Simulation summary

Calculations on AlRh₂Sc (space group Immm) with HSE06 yield a volume of 14.7 Å³/atom.

Calculations on AgAuSn₄ (space group P2/m) with vdW-DF-cx yield a volume of 25.7 Å³/atom.

Calculations on PtTa (space group Pmma) (uniaxially strained by +1% along [001]) with HSE06 yield a volume of 16.2 Å³/atom.

With optB86b-vdW, we obtain for AsB₅Bi₂P₂ (space group C2) a volume of 15.2 Å³/atom.

Calculations on FeO₇P₂Zn (space group P1) with PBEsol yield a volume of 11.2 Å³/atom.

With PBEsol, we obtain for BaCd₂Cs₂Se₄ (space group C2/m) a volume of 34.1 Å³/atom.

Calculations on 2H-SZn (ε_biax = +2% in the (10-10) plane) with PBEsol yield a volume of 19.7 Å³/atom. Experimentally, unstrained SZn (P63mc) has a volume of 19.81 Å³/atom (diffraction).

With r²SCAN, we obtain for AlB₂GaN₄ (space group R3m) (at p = 10 GPa) a volume of 8.1 Å³/atom.

Calculations on ordered Rb₀.₅Li₀.₅I (space group Cmcm) with MACE-MPA-0 (machine-learned potential) yield a volume of 41.6 Å³/atom.

With LDA, we obtain for ordered Mg₀.₅Zn₀.₅Zr₂ (space group P4/mmm) (remark: doubtful: it relaxed to a cell whose proportions differ from the given one's by over 8%) a volume of 20.1 Å³/atom.

Calculations on Ba2TiOS3 (space group Immm) with r²SCAN yield a volume of 22.6 Å³/atom.

With WC, we obtain for CaGa₂Pd₂Sr (space group P-3m1) a volume of 22.0 Å³/atom.

Calculations on ordered Hg₀.₂Zn₀.₈Te (space group I-4m2) with PET-OMat-S (machine-learned potential) yield a volume of 30.9 Å³/atom.

Calculations on BeSe₃Zn₂ (space group Imm2) with PBEsol yield a volume of 20.4 Å³/atom.

Calculations on ordered Ge₀.₇Si₀.₃ (space group R3m) (ε_biax = +1.6% in the (11-20) plane) with GFN1-xTB (tight binding) yield a volume of 24.1 Å³/atom.

With mBEEF, we obtain for body-centered cubic Ba a volume of 66.8 Å³/atom. In experiments on it, the volume is 63.44 Å³/atom (300 K, diffraction).